Computed values

1. GeMgO₂ (space group #186): rVV10 volume 14.2 Å³/atom
2. Co₂PdPt₅ (space group #139): r2SCAN magnetic moment 0.77 μB/atom
3. AgAs₂Ba₂Cu (space group #187): PBEsol lowest optical phonon at the zone centre (negative if imaginary) 69.03 cm⁻¹
4. La2CoNiO6 (space group R-3): optB88-vdW (remark: doubtful: it includes the strain energy of another functional's geometry) formation energy -2.54 eV/atom
5. Au₂BaGa₂Mg (space group #164): MACE-MPA-0 (machine-learned potential) volume 23.2 Å³/atom
6. HfMgB4 (space group P6/mmm), 1 + 1 superlattice: PBEsol density 7.008 g/cm³, mean distance to the nearest neighbour 2.028 Å, lattice constant a 3.101 Å, lattice constant c 7.001 Å, mean distance from Mg to its 12 nearest neighbours 2.530 Å, mean distance from Hf to its 12 nearest neighbours 2.478 Å
7. ZrPtSe3Te (space group P3m1): HSE06+D3(BJ) elastic constant C33 52.80 GPa, elastic constant C44 28.46 GPa, Poisson's ratio (Hill average) 0.216
8. coesite (O₂Si), under biaxial strain of +1% in the (010) plane: PBEsol calculated smallest direct gap 5.661 eV [measured: unstrained O2Si (P42/mnm): optical gap = 8.75 eV (single crystal, 290 K, optical absorption threshold)]